First-principles data

We ran mBEEF on tetragonal ordered Mg0.25Cd0.25Zn0.5Te [P-42m, No. 111] and found that its computed min. direct gap is 1.761 eV.
When hexagonal RbCuSe [P63/mmc, No. 194] (on the lattice of KCuSe) is calculated with HSE06, the computed min. direct gap is 1.560 eV.
We ran HSE06 on orthorhombic ordered Sc0.5Ga0.5N [Pmc21, No. 26] and found that its computed min. direct gap is 3.732 eV.
We ran r2SCAN on orthorhombic B3As2Sb [Imm2, No. 44] (-2.4% biaxial strain in the (010) plane) and found that its computed min. direct gap is 1.159 eV.
We ran LDA on chalcopyrite ZnSnN2 (-1% uniaxial strain along [001]) (remark: doubtful: the gap is so narrow that the bands may be crossed or inverted) and found that its computed min. direct gap is 0.059 eV.
We ran HSE06 on tetragonal SrBeSi2As4 [I-4, No. 82] and found that its computed min. direct gap is 0.608 eV.
When 4H-SiC (at 10 GPa) is calculated with HSE06, the computed min. direct gap is 4.435 eV. Measurements on SiC (3C, F-43m) at ambient pressure find a smallest direct gap of 6.0 eV (298 K).
We ran HSE06 on monoclinic ordered Ga0.5Al0.5Sb [P2/m, No. 10] and found that its computed min. direct gap is 0.536 eV.
When SrMg3O4 [Cmmm] (on the lattice of CaMg3O4) is calculated with DD-r²SCANH, the computed min. direct gap is 6.939 eV.
When monoclinic LaSc2In2N5 [C2/m, No. 12] is calculated with HSE06, the computed min. direct gap is 2.549 eV.
We ran PBEsol on half-Heusler LiZnP and found that its computed min. direct gap is 1.655 eV.
When chalcostibite CuSbS2 (+2.4% biaxial strain in the (100) plane) is calculated with r2SCAN, the computed min. direct gap is 0.717 eV. Measurements on unstrained CuSbS2 (Pnma) find a smallest direct gap of 1.45 eV (powder, diffuse reflectance).
We ran HSE06+D3 on tetragonal FeO4 [I-42m, No. 121] (at 6 GPa) (remark: doubtful: two programs disagree under rVV10) and found that its computed min. direct gap is 1.744 eV.
We ran DD-RSH-CAM on monoclinic NaC2Se2 [C2/m, No. 12] and found that its computed min. direct gap is 2.055 eV.
When hexagonal CdS (+1.5% uniaxial strain along [1-100]) is calculated with HSE06, the computed min. direct gap is 1.950 eV. In the lab, unstrained CdS (wurtzite, P63mc) shows a band gap of 2.5 eV (bulk).
When ilmenite-type LiNbO3 [R-3] is calculated with M06-SX, the computed min. direct gap is 6.248 eV. In experiments on LiNbO3 (R3c), the smallest direct gap is 4.3 eV (single crystal, 298 K, direct transition).
We ran DSH on altaite (PbTe) (+0.75% uniaxial strain along [110]) and found that its computed min. direct gap is 0.990 eV. Experiment gives unstrained PbTe (rocksalt, Fm-3m) a smallest direct gap of 0.32 eV (300 K, direct).
When monoclinic ordered CsK1.5Na0.5H2F [C2, No. 5] is calculated with mTASK, the computed min. direct gap is 7.406 eV.
We ran HSE06 on orthorhombic RbKPdBr4 [Pmmm, No. 47] (at 3 GPa) and found that its computed min. direct gap is 2.470 eV.
When In6AlP7 [R3m] is calculated with GW (G0W0 from r²SCAN), the computed min. direct gap is 1.577 eV.
We ran HSE06+D3 on tetragonal OsO4 [I-42m, No. 121] (at 2 GPa) and found that its computed min. direct gap is 4.665 eV.
When Pb3S2Se [C2/c] is calculated with HSE06, the computed min. direct gap is 0.875 eV.
When Li3AsSe3S [Cm] is calculated with RS-DDH, the computed min. direct gap is 3.009 eV.
We ran rVV10 on monoclinic At2I [C2, No. 5] and found that its computed min. direct gap is 0.857 eV.